Computed values

When Al₄GeSb₂Te in #121 is calculated with HSE06 hybrid DFT, the calculated smallest valence-to-conduction band separation at the same k-point is 1.58 eV and the calculated electronic band gap Eg with SOC included is 1.38 eV. When RbLiSe₂O₇ in #2 is calculated with r2SCAN meta-GGA, the calculated smallest valence-to-conduction band separation at the same k-point is 4.07 eV. When HoAlO3 in Pnma is calculated with HSE06 hybrid DFT (remark: 4f levels left out), the calculated smallest valence-to-conduction band separation at the same k-point is 7.66 eV and the calculated electronic band gap Eg with SOC included is 7.57 eV. We ran HSE06 hybrid DFT on spinel CdAl₂Se₄ and found that its calculated smallest valence-to-conduction band separation at the same k-point is 2.44 eV and its calculated electronic band gap Eg with SOC included is 2.30 eV. Measurements on CdAl2Se4 (I-4) find a band gap of 3.08 eV (13 K, optical energy gap). We ran HSE06 hybrid DFT on Lu₂UO₆ in #71 and found that its calculated smallest valence-to-conduction band separation at the same k-point is 2.92 eV. When AgScSe₂ in #156 is calculated with HSE06 hybrid DFT, the calculated smallest valence-to-conduction band separation at the same k-point is 2.43 eV. We ran r2SCAN+U on SrFe₂(PO₄)₂ in #14 and found that its calculated smallest valence-to-conduction band separation at the same k-point is 3.33 eV. When Y₂O₂(TeO₃) in #14 is calculated with HSE06 hybrid DFT, the calculated smallest valence-to-conduction band separation at the same k-point is 4.82 eV and the calculated electronic band gap Eg with SOC included is 4.78 eV. We ran HSE06 hybrid DFT on Na₂MnSe₂ in #72 and found that its calculated smallest valence-to-conduction band separation at the same k-point is 3.08 eV and its calculated electronic band gap Eg with SOC included is 2.90 eV. We ran HSE06 hybrid DFT on RbHgSbSe₃ in #14 and found that its calculated smallest valence-to-conduction band separation at the same k-point is 2.22 eV and its calculated electronic band gap Eg with SOC included is 1.79 eV. When it is measured, the optical gap is 1.7 eV (roughly, at an unstated temperature, by diffuse reflectance). We ran HSE06 hybrid DFT on BiCoO(AsO4) in P-1 and found that its calculated smallest valence-to-conduction band separation at the same k-point is 3.99 eV. When CuGaTeS in Cc is calculated with HSE06 hybrid DFT, the calculated smallest valence-to-conduction band separation at the same k-point is 1.63 eV.